DFT results

Crystal, Symmetry, System, lab value, Theory, Remark, Result
trigonal TaSi3C4, P3m1, -, -, PET-OMAD-S (machine-learned potential), -, average volume per atom 11.3 A^3/atom
trigonal lead cadmium selenide (PbCdSe2), P3m1, at 2 GPa, -, DFT-r2SCAN, -, a 4.272 Å; c-axis lattice parameter 8.122 Å; density 6.177 g/cm^3; average nearest-neighbour interatomic distance 2.690 Å; Cd-site bond length averaged over the 4 nearest neighbours 2.630 Å
bcc titanium, -, -, -, rSCAN, -, density of states N(E) averaged over approximately EF ± 0.2 eV 2.184 states/eV per atom; average Fermi velocity 2.983 10⁵ m/s
Ca2PbZrO6, Fm-3m, -, -, DFT-PBEsol, doubtful, average volume per atom 14.1 A^3/atom
orthorhombic iron nickel boride (FeNiB2), Amm2, -, -, DFT-PBEsol, -, density of states N(E) averaged over approximately EF ± 0.2 eV 0.448 states/eV per atom; average Fermi velocity 3.077 10⁵ m/s; spin polarisation of the electronic states near the Fermi level 6.28 %; largest local magnetic moment (spin contribution) 0.988 μB
tetragonal Fe-Co-Ni compound Fe2Co3Ni3, P-4m2, -3% (001) biaxial strain, -, PET-OMat-S (machine-learned potential), -, average volume per atom 10.7 A^3/atom
orthorhombic manganese tetraboride, Immm, spin-restricted, MnB4 (monoclinic): density = 4.45 g/cm³ (theoretical density from lattice), DFT-PBEsol, -, a 2.919 Å; unit-cell edge length b 4.603 Å; c-axis lattice parameter 5.344 Å; density 4.541 g/cm^3; average nearest-neighbour interatomic distance 1.773 Å
bcc caesium, -, -, "C44 = 1.48 GPa (bcc, single crystal, 78 K), Poisson's ratio = 0.295 (bcc, 298 K)", optB88-vdW, -, elastic constant C44 1.83 GPa; Poisson's ratio (Voigt–Reuss–Hill average) 0.383
tetragonal lead hafnium tin oxide (Pb2HfSnO6), I4/m, -1.6% (100) biaxial strain, -, SevenNet-l3i5 (machine-learned potential), -, average volume per atom 13.8 A^3/atom
cubic scandium lanthanum boride (Sc3LaB), Pm-3m, at the lattice parameters of Sc3LaN, -, rSCAN, -, density of states N(E) averaged over approximately EF ± 0.2 eV 1.277 states/eV per atom
trigonal V4CN3, P3m1, -1.5% strain applied along the [11-20] axis, -, DFT-r2SCAN, -, "density of states N(E) averaged over approximately EF ± 0.2 eV 0.646 states/eV per atom; energy difference ΔE with respect to the unstrained lattice 0.823 meV/atom; σ (uniaxial, tension positive) -1.972 GPa"
Al4P3As, R3m, +6.75% shear strain between [1-100] and [0001], -, r2SCAN+D3(BJ), -, calculated Eg^dir 2.180 eV
monoclinic zirconium tantalum molybdenum carbide (Zr2TaMoC4), C2/m, -, -, RPBE, doubtful: it includes the strain energy of another functional's geometry, ΔHf -0.67 eV atom⁻¹
cubic columbium carbide, -, at the lattice parameters of NbN, "unstrained NbC (Fm-3m): Young's modulus = 580 GPa; unstrained NbC (cubic, Fm-3m): shear modulus = 200 GPa (293 K); unstrained NbC (rock salt, Fm-3m): C11 = 620 GPa (single crystal), C12 = 200 GPa (single crystal)", DFT-PBE, -, density of states N(E) averaged over approximately EF ± 0.2 eV 0.350 states/eV per atom; average Fermi velocity 8.392 10⁵ m/s; modulus of rigidity (Hill average) 236.3 GPa; E_VRH 582.4 GPa; elastic constant C11 800.1 GPa; elastic constant C12 143.5 GPa
orthorhombic Fe-Cu-Ni compound Fe2CuNi5, Pmmm, -0.5% (001) biaxial strain, -, MACE-MPA-0 (machine-learned potential), -, average volume per atom 11.3 A^3/atom
monoclinic yttrium orthoniobate, P2/c, -1% (010) biaxial strain, unstrained YNbO4 (C2/c): density = 5.52 g/cm³, DFT-PBEsol, -, a 5.039 Å; unit-cell edge length b 5.446 Å; c-axis lattice parameter 5.228 Å; density 5.722 g/cm^3; average nearest-neighbour interatomic distance 1.959 Å; d_min(Y–first shell) 2.270 Å
orthorhombic titanium niobium silicide (TiNbSi4), Amm2, -, -, PET-MAD-S 1.6 (machine-learned potential), -, average volume per atom 14.4 A^3/atom
orthorhombic yttrium scandium aluminum nitride (YScAlN3), Imm2, at 8 GPa, -, DFT-PBE, doubtful, me* 0.28 m₀
Mn4GaAlB4, C2/m, +1% biaxial strain in the (010) plane, -, DFT-PBEsol, -, magnetization M 0.19 μB/atom
trigonal ordered CdS0.75Se0.25, P3m1, -1.5% (0001) biaxial strain, -, optB88-vdW, -, harmonic average of the effective mass of holes over crystal directions 0.286 m₀
trigonal Hf2ZrS4Se2, P3m1, -, -, PET-OMat-S+D3(BJ) (machine-learned potential), -, ΔHf -1.58 eV atom⁻¹
orthorhombic iron gallium oxide (Fe2GaO4), Imma, +1.2% (001) biaxial strain, -, DFT-PBE, -, largest local magnetic moment (spin contribution) 3.309 μB; energy difference ΔE with respect to the unstrained lattice 1.624 meV/atom; avg. in-plane stress (+ = tension) 2.012 GPa
rhombohedral silicon(IV) oxide, R32, -, SiO2 (P3121): volume = 12.58 Å³/atom (diffraction), DFT-PBE, -, average volume per atom 16.4 A^3/atom
monoclinic ordered Mg0.125Zn0.875O, Pm, +1.6% (010) biaxial strain, -, PBE0@PBE, -, calculated Eg^dir 3.359 eV
rhombohedral hafnium titanium molybdenum nitride (Hf2TiMoN4), R3m, "+2.25% (11-20) biaxial strain, out-of-plane dimension fixed", -, DFT-PBE, -, average nearest-neighbour interatomic distance 2.215 Å; d_min(Mo–first shell) 2.217 Å; maximum first-shell Mo–neighbour separation r_max 2.286 Å
CoPd2NiGe4, Pm, -1% biaxial strain in the (001) plane, -, r2SCAN+rVV10, -, density of states N(E) averaged over approximately EF ± 0.2 eV 0.295 states/eV per atom
rhombohedral ordered Al1.5Ga0.5Se3, R3, -, -, MACE-MPA-0 (machine-learned potential), without LO-TO splitting, ω_max(Γ) 292 cm⁻¹
orthorhombic zirconium tantalum silicide (ZrTa3Si2), Pmc21, -, -, PET-MAD-S 1.6 (machine-learned potential), -, lowest zone-center optical phonon frequency (negative if imaginary) 98.34 cm⁻¹
GeSiO4, P21/c, -, -, DFT-PBE, -, harmonic average of the effective mass of holes over crystal directions 1.342 m₀
trigonal Co-Ag-Al compound CoAg2Al3, P3m1, -1% strain applied along the [1-100] axis, -, EAM (force field), doubtful: it relaxed to a cell whose proportions differ from the given one's by over 8%, average volume per atom 15.8 A^3/atom
TiGeSi, Fdd2, -, -, PET-MAD-S 1.6 (machine-learned potential), -, ΔHf -0.44 eV atom⁻¹
orthorhombic lead(II) zirconate, Amm2, -, -, SevenNet-0 (machine-learned potential), -, lowest zone-center optical phonon frequency (negative if imaginary) -66.85 cm⁻¹